Crystal  Space group  Theory  f-ion oxidation state (Hubbard-I)  Energy cost of promoting an electron from the occupied bands into the f states within Hubbard-I [eV]
Li2CeP2  P-3m1  the Hubbard-I limit (on PBEsol, with multiplets scaled to measurement)  3  5.1